cubic CsPbBr3 (space group Pm-3m, #221)
functional: PBE
directional harmonic mean hole mass ⟨1/mh*⟩⁻¹: 0.176 m_0
measured: CsPbBr3 (Pnma): hole mass 0.26 m_e (angle-resolved photoelectron spectroscopy)

SnGeSi2O8 (space group Imm2, #44), biaxially strained by -1% in the (010) plane
functional: BLYP
directional harmonic mean hole mass ⟨1/mh*⟩⁻¹: 1.416 m_0

BaSrTi2O6 (space group P4/mmm, #123), biaxially strained by +1.2% in the (100) plane
functional: revPBE
remark: doubtful
directional harmonic mean hole mass ⟨1/mh*⟩⁻¹: 1.216 m_0

Mo2SSe2Te (space group P21/m, #11), (001) plane strained biaxially by +2.4%, remaining dimensions unchanged
functional: vdW-DF-cx
directional harmonic mean hole mass ⟨1/mh*⟩⁻¹: 0.984 m_0

ZrSi3O8 (space group Fmm2, #42), biaxially strained by +1.5% in the (100) plane
functional: GLLB-SC
remark: doubtful
directional harmonic mean hole mass ⟨1/mh*⟩⁻¹: 2.347 m_0

YBi2O4Cl (space group P4/mmm, #123)
functional: revTPSS
directional harmonic mean hole mass ⟨1/mh*⟩⁻¹: 0.954 m_0

HfZr3O8 (space group Amm2, #38), biaxially strained by -3% in the (001) plane
functional: PBEsol
directional harmonic mean hole mass ⟨1/mh*⟩⁻¹: 1.101 m_0
energy difference ΔE with respect to the unstrained lattice: 38.04 meV/atom
average in-plane stress (tensile positive): -18.91 GPa

In2Al3SbAs4 (space group Cm)
functional: r2SCAN
directional harmonic mean hole mass ⟨1/mh*⟩⁻¹: 0.326 m_0

tetragonal Sr2MgWO6, [001] axis strained by +1%, remaining dimensions unchanged
functional: PBE
remark: doubtful
directional harmonic mean hole mass ⟨1/mh*⟩⁻¹: 1.967 m_0

Sr2TiSnO6 (space group I4/m, #87), biaxially strained by -3% in the (100) plane
functional: PBEsol
remark: doubtful
directional harmonic mean hole mass ⟨1/mh*⟩⁻¹: 1.545 m_0

LaBi2FeO6 (space group R3, #146), P = 10 GPa
functional: r2SCAN
remark: doubtful
directional harmonic mean hole mass ⟨1/mh*⟩⁻¹: 2.026 m_0

MgCd2ZnS4 (space group P3m1, #156), under uniaxial strain of +1.6% in the [11-20] direction
functional: mBJ
directional harmonic mean hole mass ⟨1/mh*⟩⁻¹: 0.811 m_0

SrCaNCl (space group R3m, #160)
functional: r2SCAN
remark: doubtful
directional harmonic mean hole mass ⟨1/mh*⟩⁻¹: 2.874 m_0

ThTi2O6 (space group C2/c), +1% uniaxial strain along [010], other dimensions held
functional: r2SCAN
remark: doubtful
directional harmonic mean hole mass ⟨1/mh*⟩⁻¹: 2.353 m_0

Ga5AlP6 (space group Cm, #8), biaxially strained by +3% in the (001) plane
functional: PBEsol
directional harmonic mean hole mass ⟨1/mh*⟩⁻¹: 0.275 m_0
energy difference ΔE with respect to the unstrained lattice: 16.84 meV/atom
average in-plane stress (tensile positive): 4.406 GPa

InGaTe2, two-dimensional structure
functional: PBEsol+D3
directional harmonic mean hole mass ⟨1/mh*⟩⁻¹: 2.356 m_0

CdHgZn2Se4 (space group P3m1, #156)
functional: r2SCAN
directional harmonic mean hole mass ⟨1/mh*⟩⁻¹: 0.227 m_0

SiGe3O8 (space group Immm, #71), biaxially strained by -1% in the (001) plane
functional: LDA
remark: doubtful
directional harmonic mean hole mass ⟨1/mh*⟩⁻¹: 1.239 m_0

Zr3Si3N8 (space group R3)
functional: PBE
directional harmonic mean hole mass ⟨1/mh*⟩⁻¹: 1.519 m_0

In5GaAl2N8 (space group Cm), -1.2% biaxial strain in the (001) plane
functional: r2SCAN
directional harmonic mean hole mass ⟨1/mh*⟩⁻¹: 0.386 m_0
energy difference ΔE with respect to the unstrained lattice: 3.565 meV/atom
average in-plane stress (tensile positive): -3.351 GPa

BaPt2Se3 (space group P41212, #92)
functional: LDA
remark: doubtful
directional harmonic mean hole mass ⟨1/mh*⟩⁻¹: 2.347 m_0

BiBr3 (space group P6322, #182), biaxially strained by -3% in the (0001) plane
functional: rev-vdW-DF2
directional harmonic mean hole mass ⟨1/mh*⟩⁻¹: 3.571 m_0
energy difference ΔE with respect to the unstrained lattice: 7.178 meV/atom
average in-plane stress (tensile positive): -1.188 GPa

Na2MnCl4 (space group Pbam, #55), under uniaxial strain of +1.5% in the [001] direction
functional: PBE
directional harmonic mean hole mass ⟨1/mh*⟩⁻¹: 2.602 m_0
highest spin magnetic moment among all atomic sites: 4.467 Bohr magnetons
energy difference ΔE with respect to the unstrained lattice: 0.500 meV/atom
uniaxial stress (+ tensile, − compressive): 0.520 GPa

Ga7P6As (space group R3m, #160), shear strain of +6.75% between the [0001] and [1-100] directions
functional: PBE
directional harmonic mean hole mass ⟨1/mh*⟩⁻¹: 0.197 m_0
energy difference ΔE with respect to the unstrained lattice: 13.92 meV/atom
τ: 3.150 GPa

ZnSn3O4 (space group P4mm, #99)
functional: PBE+D3(BJ)
directional harmonic mean hole mass ⟨1/mh*⟩⁻¹: 0.505 m_0

NaIO2Cl2 (space group Cmcm, #63)
functional: LAK
remark: doubtful
directional harmonic mean hole mass ⟨1/mh*⟩⁻¹: 2.331 m_0

K4SbTaO6 (space group P3, #143)
functional: LDA
remark: doubtful
directional harmonic mean hole mass ⟨1/mh*⟩⁻¹: 6.022 m_0

Mg2CdCaSe4 (space group Cm)
functional: PBEsol
remark: doubtful
directional harmonic mean hole mass ⟨1/mh*⟩⁻¹: 1.500 m_0

HfSnS4 (space group P3m1, #156), (0001) plane strained biaxially by +2%, remaining dimensions unchanged
functional: PBE+D3(BJ)
directional harmonic mean hole mass ⟨1/mh*⟩⁻¹: 0.849 m_0
energy difference ΔE with respect to the unstrained lattice: 8.263 meV/atom
average in-plane stress (tensile positive): 3.024 GPa

Ta3VO10 (space group Pm)
functional: PBEsol
directional harmonic mean hole mass ⟨1/mh*⟩⁻¹: 2.146 m_0

AuNaTe4 (space group P2/c, #13)
functional: mBJ
directional harmonic mean hole mass ⟨1/mh*⟩⁻¹: 0.668 m_0

InAlGa2S6 (space group Cm)
functional: PBEsol
remark: doubtful
directional harmonic mean hole mass ⟨1/mh*⟩⁻¹: 1.499 m_0